Calculations on Pt5SnSi (P4/mmm) with r2SCAN yield a V/N of 15.9 Å^3/atom.
With r2SCAN, we obtain for Ag4 Y1 Zr1 (Cmmm, #65) a V/N of 20.0 Å^3/atom.
Calculations on Al2 S1 Si1 (I-42d, #122) with PET-OMAD-S (machine-learned potential) yield a V/N of 21.5 Å^3/atom.
Calculations on La1 Mo10 Sc1 (I4/mmm, #139) with r2SCAN+D3(BJ)-ATM yield a V/N of 16.8 Å^3/atom.
Calculations on La3Te2S (P-3m1) with r2SCAN yield a V/N of 31.1 Å^3/atom.
With MACE-MPA-0 (machine-learned potential), we obtain for AlGaSTe2 (Cc) a V/N of 30.1 Å^3/atom.
Calculations on chalcopyrite MgSnP2 with r2SCAN yield a V/N of 25.0 Å^3/atom.
With PET-OMat-S (machine-learned potential), we obtain for Cu1 Ga1 Te4 Zn2 (I-42m, #121) a V/N of 28.8 Å^3/atom.
With HSE03, we obtain for Al2 Nb3 V3 (I4mm, #107) a V/N of 15.6 Å^3/atom.
With r2SCAN+SOC, we obtain for N4 Nb1 Ta2 Ti1 (Pmm2, #25) a V/N of 10.5 Å^3/atom.
Calculations on Cd1 Se2 Zn1 (Pmc21, #26) with MS1 yield a V/N of 25.9 Å^3/atom.
With LAK, we obtain for Y2C electride (R-3m, #166) a V/N of 23.7 Å^3/atom. As measured, it has a volume of 22.71 Å³/atom (diffraction).
Calculations on MoZn6 (Fm-3m) with r2SCAN yield a V/N of 15.8 Å^3/atom.
Calculations on Ge2 Nb1 Ti1 Zr2 (P-4m2, #115) with PBEsol yield a V/N of 17.9 Å^3/atom.
With PET-MAD-S 1.6 (machine-learned potential), we obtain for O4 Sn1 Zr1 (I41/amd, #141) a V/N of 13.2 Å^3/atom.
Calculations on BaMgTe2 (R-3m) with PBEsol yield a V/N of 33.1 Å^3/atom.
With PBEsol, we obtain for Na2LiIrBr6 (P-3m1) a V/N of 28.7 Å^3/atom.
Calculations on S3 Zr1 (P21/m, #11) (-2% uniaxial strain parallel to [100]) with r2SCAN+D3(BJ) yield a V/N of 20.5 Å^3/atom.
With r2SCAN, we obtain for Pb6 Se5 (C2/m, #12) a V/N of 30.6 Å^3/atom.
Calculations on As2 B1 Ga1 (P3m1, #156) (biaxial ε∥ = -1.2%, (0001) plane) with PET-OMAD-S+D3(BJ) (machine-learned potential) yield a V/N of 17.1 Å^3/atom.
Calculations on Ge1 Li3 Rh6 Si2 (Immm, #71) with PBEsol yield a V/N of 12.0 Å^3/atom.
With HSE06, we obtain for FeCu4S4 (I-42m) a V/N of 17.2 Å^3/atom.
With r2SCAN+D3(BJ), we obtain for In1 V5 (Cmmm, #65) a V/N of 14.2 Å^3/atom.
With r2SCAN+D3(BJ), we obtain for Ga5 In1 Se3 Te3 (Cm, #8) (+2% uniaxial strain parallel to [010]) a V/N of 28.8 Å^3/atom.